Computed values

GaAlNP (space group P3m1, #156) (-2.25% uniaxial deformation along [11-20]) was studied in GGA-PBEsol, where its lowest optical phonon at the zone centre (negative if imaginary) equals 64.81 cm⁻¹. Within r2SCAN meta-GGA, InSnSb (space group P3m1) (+1.5% uniaxial strain along [0001]) is found to have a lattice constant a of 4.315 Å, a lattice constant c of 5.525 Å, a density of 6.621 g/cm³, a mean distance to the nearest neighbour of 3.023 Å, a shortest distance from Sn to its first shell of neighbours of 2.976 Å and a longest distance from Sn to its first shell of neighbours of 3.208 Å. Within DFT-LDA, Sr2AuSb (space group R-3m, #166) (constrained to the Sr2AuAs lattice) is found to have a density of states within about 0.2 eV of the Fermi level of 0.371 states/eV per atom and a mean Fermi velocity of 2.101 10⁵ m/s. Cd3ZnSe2Te2 (space group Amm2, #38) was studied in PET-OMAD-S (machine-learned potential) (remark: without LO-TO splitting), where its highest zone-center phonon frequency equals 181 cm-1. K2SeCl4 (space group I4/mmm, #139) (constrained to the K2TeCl4 lattice) was studied in HSE06 hybrid DFT, where its mean distance to the nearest neighbour equals 2.707 Å and its mean distance from the Se site to its 4 nearest neighbours equals 2.447 Å. ScNbCo4 (space group F-43m) was studied in PET-OMat-S (machine-learned potential), where its volume equals 13 Å³/atom. Within r2SCAN meta-GGA, Be5Co (space group F-43m, #216) is found to have a density of states within about 0.2 eV of the Fermi level of 0.450 states/eV per atom, a Drude plasma energy (mean over directions) of 4.998 eV and a resistivity times mean free path, ρλ (mean over directions) of 8.557 10⁻¹⁶ Ω m². Within HSE12+SOC, TaTiN2 (space group Pmma, #51) (constrained to the TaMoN2 lattice) is found to have a density of states within about 0.2 eV of the Fermi level of 0.342 states/eV per atom. Within r2SCAN+SOC, Pb4CdS3Se2 (space group I4mm) (remark: doubtful) is found to have a mean electron effective mass of 0.38 m_e. Within GGA-PBEsol, PdCuPO (space group P4/nmm) is found to have a lowest optical phonon at the zone centre (negative if imaginary) of 41.48 cm⁻¹. Within SevenNet-l3i5 (machine-learned potential), stannite Ag2CoSnS4 ((100) in-plane biaxial strain of -1.6%) is found to have a highest zone-centre vibration of the computed cell of 284.7 cm⁻¹, an energy relative to the unstrained cell of 1.472 meV/atom and a mean in-plane stress, positive in tension of -0.631 GPa. Within HSE06+D3, InBrI2 (space group Cm, #8) is found to have a mean distance from the In site to its 4 nearest neighbours of 2.701 Å. Within HSE06 hybrid DFT, hexagonal Li3P (space group P63/mmc) is found to have a lattice constant a of 4.205 Å, a lattice constant c of 7.517 Å, a density of 1.494 g/cm³, a mean distance to the nearest neighbour of 2.457 Å and a mean distance from P to its 11 nearest neighbours of 2.607 Å. Experimentally, it has a = 4.264 Å (hexagonal) and a density of 1.43 g/cm³ (Na3As type, 298 K). Within r2SCAN meta-GGA, Ga2NP (space group R3m, #160) (-1% uniaxial deformation along [1-100]) is found to have a volume of 16 Å³/atom. BaCaCdSe3 (space group Cmcm, #63) was studied in GGA-PBEsol, where its mean electron effective mass equals 0.21 m_e. Within HSE06 hybrid DFT, LaZnGa2 (space group P4/mmm, #123) is found to have an elastic Debye temperature of 300.8 K. Within r2SCAN+rVV10, Pb2LaTaO6 (space group R-3, #148) is found to have a formation energy of -2.6 eV/atom. Within optPBE-vdW, L1₁-ordered PtCu is found to have a formation energy of -0.2 eV/atom. GaAl4As5 (space group I-4m2, #119) was studied in GGA-PBEsol (remark: without LO-TO splitting), where its highest zone-center phonon frequency equals 386 cm-1. Within GGA-PBEsol, AgAl2AsSe2 (space group I-4m2, #119) is found to have a hole mass (harmonic mean over directions) of 0.281 m_e, a shear modulus (Hill average) of 22.57 GPa, a Young's modulus (Hill average) of 60.67 GPa, an elastic constant C11 of 105.1 GPa and an elastic constant C12 of 33.32 GPa. Al4NAs3 (space group Amm2, #38) ((010) in-plane biaxial strain of +3%) was studied in HSE06 hybrid DFT, where its energy relative to the unstrained cell equals 17.67 meV/atom and its mean in-plane stress, positive in tension equals 4.755 GPa. Within MS2, NaLi2As (space group Fm-3m, #225) is found to have a volume of 16 Å³/atom. Within r2SCAN meta-GGA, PtNiSi2 (space group P4mm, #99) is found to have a volume of 13 Å³/atom. rock salt MgSe (-1% uniaxial deformation along [111]) was studied in r2SCAN meta-GGA (remark: without LO-TO splitting), where its highest zone-center phonon frequency equals 187 cm-1. MgCdIn4O8 (space group F-43m, #216) was studied in r2SCAN meta-GGA, where its formation energy equals -1.9 eV/atom. Within DFT-LDA, Cd2Mg2SSe3 (space group P3m1) is found to have a mean electron effective mass of 0.14 m_e. Within PET-MAD-S 1.6 (machine-learned potential), Cs2PdF6 (space group P-3m1, #164) (pressurized to 20 GPa) is found to have a volume of 14 Å³/atom. Measurements on Cs2PdF6 (Fm-3m) at ambient pressure find a volume of 20.25 Å³/atom (diffraction). La2GeSi (space group Pmc21) was studied in r2SCAN meta-GGA, where its density equals 5.943 g/cm³, its mean distance to the nearest neighbour equals 2.885 Å, its lattice constant a equals 4.070 Å, its lattice constant b equals 6.099 Å, its lattice constant c equals 8.522 Å and its mean distance from the Ge site to its 2 nearest neighbours equals 2.604 Å. Within rev-vdW-DF2, full-Heusler ZrRu2Sn ((001) in-plane biaxial strain of -0.5%) is found to have a lowest optical phonon at the zone centre (negative if imaginary) of 182.4 cm⁻¹. Pd4Cu (space group I4/mmm) was studied in GGA-PBEsol, where its lowest optical phonon at the zone centre (negative if imaginary) equals 88.95 cm⁻¹. MgAl2Se3S (space group Cm, #8) was studied in r2SCAN+D3(BJ)-ATM (remark: doubtful), where its hole mass (harmonic mean over directions) equals 0.816 m_e. CaZn2P2 (space group P-3m1, #164) ((0001) in-plane biaxial strain of -3%) was studied in PET-OMat-S (machine-learned potential), where its mean lattice thermal conductivity at 300 K equals 6.047 W/(m K), its lattice thermal conductivity across the c axis at 300 K equals 6.820 W/(m K), its lattice thermal conductivity along the c axis at 300 K equals 4.501 W/(m K) and its mean lattice thermal conductivity at 300 K with a single isotope of each element equals 6.224 W/(m K). As measured, unstrained CaZn2P2 (P-3m1) has a thermal conductivity of 3.3 W/(m K) (295 K, experimental lattice thermal conductivity).